First-principles data

compound & symmetry & system & functional & calculated lowest direct band-gap energy E$_{dir}$ [eV] & experiment \\
\hline
CsNaSe & P$\bar{6}$m2, no. 187 & at the lattice parameters of CsNaS & DD-PBE0 & 3.393 & - \\
Li$_{2}$Mg$_{2}$TlGaO$_{6}$ & C2, no. 5 & +1.5% biaxial strain parallel to (001), zero out-of-plane strain & PBEsol & 1.903 & - \\
Mg2Pb4S3Se3 & Cm & - & vdW-DF-cx & 0.657 & - \\
α-Zn2V2O7 & C2/c & +3% biaxial strain in the (001) plane, other dimensions held & HSE06 & 4.246 & - \\
CrVO4-type GaPO$_{4}$ & - & - & LC-ωPBE & 11.49 & GaPO4 (P3121): band gap = 7.1 eV \\
K$_{2}$Li$_{2}$SnTe$_{4}$ & Fmm2, no. 42 & ε$_{biax}$ = +3.6% in the (001) plane & HISS & 2.337 & - \\
wolframite-type ZnWO$_{4}$ & - & -2.4% [001] uniaxial strain & evGW0@r2SCAN & 4.974 & - \\
BaLiBSe$_{3}$ & C2/m, no. 12 & at 6 GPa & HSE06 & 2.089 & - \\